First-principles data

crystal & space group & system & method & remark & result & observed \\
\hline
MgMn5Ir2 & Amm2 & - & LAK & - & calculated band-gap energy 0.00 eV & - \\
Pd4GeSi3 & R3 & - & MACE-MPA-0 (machine-learned potential) & - & average volume per atom 14.6 A^3/atom & - \\
rhombohedral InScO₃ & R3c & -3% (0001) biaxial strain & DFT (PBE) & - & lowest zone-center optical phonon frequency (negative if imaginary) 136.7 1/cm & - \\
orthorhombic ordered SrHf₀.₅Ti₀.₅O₃ & Pmm2 & -3% (100) biaxial strain & PET-OMat-S (machine-learned potential) & - & average volume per atom 12.8 A^3/atom & - \\
orthorhombic CdCaSSe & Pmm2 & - & mBJ & doubtful: the gap is so narrow that the bands may be inverted & hole effective mass (harmonic mean over directions) 2.004 m₀ & - \\
trigonal ordered Ga₀.₅Al₀.₅N & P3m1 & - & DFT-LDA & - & E_f -1.30 eV per atom & - \\
trigonal Ti₂YLaO₆ & P3̄m1 & - & MACE-MPA-0 (machine-learned potential) & - & elastic tensor component C44 67.90 GPa; polycrystalline Poisson's ratio ν (Hill average) 0.359; longitudinal wave velocity of the polycrystalline aggregate 6.360 km s⁻¹; transverse wave speed cT in a polycrystalline solid 2.985 km s⁻¹; θD^el 419.5 K & - \\
tetragonal ZrCeBa₂O₆ & P4/mmm & +2.4% uniaxial strain parallel to [110] & DFT (PBEsol) & - & average Poisson strain -0.540 % & - \\
monoclinic NiPS₃ & C2/m & - & optB88-vdW & - & magnetic moment 0.00 μB/atom & - \\
C49 ZrSi₂ & - & -0.5% (001) biaxial strain & vdW-DF2 & - & average volume per atom 18.0 A^3/atom & unstrained ZrSi2 (Cmcm): volume 16.71 Å³/atom (diffraction) \\
Ti5Se4 & I4/m & +1.5% biaxial strain in the (001) plane, other dimensions held & PET-MAD-S 1.6 (machine-learned potential) & - & elastic strain energy 5.049 meV/atom; direction-averaged in-plane stress σip (positive for tension) 2.855 GPa & - \\
InB3N4 & Imm2 & at 3 GPa & rev-vdW-DF2 & - & average volume per atom 10.5 A^3/atom & - \\